Computed values

Within revPBE, LaZn [Pm-3m] (-1.5% biaxial (110) strain at constant perpendicular cell length) is found to have a density of states N(E) averaged over approximately EF ± 0.2 eV of 1.016 states/eV per atom, a mean carrier speed at the Fermi energy of 4.161 10⁵ m/s, an energy relative to the unstrained structure of 3.111 meV/atom and a mean in-plane stress σ∥ (positive = tensile) of -1.581 GPa.
HfWC [P3m1] was studied in PET-OMat-S (machine-learned potential) (remark: without LO-TO splitting), where its top zone-centre optical mode equals 636 cm⁻¹.
TlYSe2 [R-3m] was studied in DFT-LDA, where its computed VBM–CBM gap equals 0.94 eV.
Within DFT (r2SCAN), Zr2AlN [P63/mmc] is found to have a density of states N(E) averaged over approximately EF ± 0.2 eV of 0.367 states/eV per atom.
Within GFN1-xTB (tight binding), InGaN2 [R3m] (+3% uniaxial deformation along [0001], cell otherwise fixed) is found to have an energy relative to the unstrained structure of 6.139 meV/atom and a longitudinal stress in uniaxial tension (+) or compression (−) of 4.336 GPa.
β-NaN3 (biaxial ε∥ = +1.6%, (0001) plane) was studied in DFT-LDA, where its atomic volume equals 13.7 Å^3/atom.
Ag2InGa [P4/mmm] (on the lattice of Ag2InSn) was studied in DFT (PBEsol), where its density of states N(E) averaged over approximately EF ± 0.2 eV equals 0.359 states/eV per atom, its mean carrier speed at the Fermi energy equals 11.28 10⁵ m/s, its unscreened plasma energy averaged over polarisation directions equals 8.435 eV, its free-carrier plasma energy in the ab plane equals 8.587 eV, its intraband plasma frequency ωp (E ∥ c) equals 8.123 eV and its product of resistivity and electron mean free path, averaged over directions equals 8.656 10⁻¹⁶ Ω m².
2H-ScCuO2 [P63/mmc] was studied in AM05, where its atomic volume equals 12.6 Å^3/atom. Measurements on it find a volume of 12.79 Å³/atom (250 K, diffraction).
Within DFT (PBEsol), hexagonal NbSi2 is found to have an elastic stiffness coefficient c33 of 469.4 GPa, an elastic stiffness coefficient c44 of 138.8 GPa, a ν_VRH of 0.185, a vL (polycrystal) of 8.217 km/s, a transverse sound velocity vt of the polycrystalline aggregate of 5.108 km/s and a θD from the mean sound velocity of 689.4 K. When it is measured, the C33 is 468 GPa (single crystal, resonant ultrasound spectroscopy), the C44 is 145.3 GPa (single crystal, resonant ultrasound spectroscopy), the Poisson's ratio is 0.18 (295 K, resonant ultrasound) and the Debye temperature is 579 K (calorimetric, low-temperature specific heat).
GaBPSb [P3m1] was studied in DFT (PBEsol), where its CBM effective mass equals 0.37 m0.
BaZn [Pm-3m] was studied in BLYP, where its atomic volume equals 33.6 Å^3/atom.
wurtzite BP (biaxial ε∥ = -3.6%, (11-20) plane) was studied in DFT (PBEsol), where its computed VBM–CBM gap equals 0.00 eV. Measurements on unstrained BP (phase not stated) find a band gap of 2.1 eV (approximate value).
ZrTiHf2N4 [I-4m2] was studied in DFT (PBE), where its computed VBM–CBM gap equals 0.00 eV.
Within DFT (PBEsol), hexagonal close-packed Y is found to have an atomic volume of 31.4 Å^3/atom. In the lab, Y (P63/mmc) shows a volume of 33.01 Å³/atom (diffraction).
antifluorite K2Te was studied in DFT (PBEsol) (remark: without LO-TO splitting), where its top zone-centre optical mode equals 111 cm⁻¹.
Within DFT (PBEsol), B11 TiAg [P4/nmm] (+3% biaxial strain in the (001) plane, other dimensions held) is found to have a product of resistivity and electron mean free path along the c direction of 27.41 10⁻¹⁶ Ω m² and a mean in-plane stress σ∥ (positive = tensile) of 6.834 GPa.
Within DFT (r2SCAN), Ti2AlN MAX phase (biaxial ε∥ = -1.2%, (0001) plane) is found to have a density of states N(E) averaged over approximately EF ± 0.2 eV of 0.444 states/eV per atom, an energy relative to the unstrained structure of 4.288 meV/atom and a mean in-plane stress σ∥ (positive = tensile) of -4.463 GPa.
Within DFT (PBEsol), Mg2Si [Fm-3m] (+3% uniaxial strain along [001]) is found to have an atomic volume of 21.5 Å^3/atom. Experiment gives unstrained Mg2Si (Fm-3m) a volume of 21.34 Å³/atom (diffraction).
RuB2-type OsB2 (biaxial ε∥ = +2.4%, (010) plane) was studied in DFT (r2SCAN), where its density of states N(E) averaged over approximately EF ± 0.2 eV equals 0.203 states/eV per atom, its unscreened plasma energy averaged over polarisation directions equals 4.535 eV, its product of resistivity and electron mean free path, averaged over directions equals 15.37 10⁻¹⁶ Ω m², its energy relative to the unstrained structure equals 21.55 meV/atom and its mean in-plane stress σ∥ (positive = tensile) equals 15.01 GPa.
Within DFT (PBE), sphalerite-type CdTe (biaxial ε∥ = -2.4%, (001) plane) is found to have an atomic volume of 35.8 Å^3/atom. In experiments on unstrained CdTe (F-43m), the volume is 34.01 Å³/atom (diffraction).
Within MACE-MPA-0 (machine-learned potential), WSiC2 [P-4m2] is found to have a polycrystalline shear modulus in the Voigt-Reuss-Hill approximation of 69.54 GPa, an aggregate Young's modulus Y (VRH) of 186.8 GPa, an elastic stiffness coefficient c11 of 306.9 GPa, an elastic stiffness coefficient c12 of 115.0 GPa, an elastic stiffness coefficient c13 of 156.9 GPa and an elastic stiffness coefficient c33 of 323.6 GPa.
TaP2 [C2/m] was studied in PET-OMAD-S (machine-learned potential), where its atomic volume equals 15.6 Å^3/atom.
LaRhGe3 [I4mm] was studied in DFT (PBE), where its density of states N(E) averaged over approximately EF ± 0.2 eV equals 0.341 states/eV per atom.
Within DFT (PBEsol), ZnIn2 [Fm-3m] (on the lattice of AuIn2) is found to have an average nearest-neighbor distance of 2.834 Å and an average distance from the Zn site to its 8 nearest neighbors of 2.834 Å.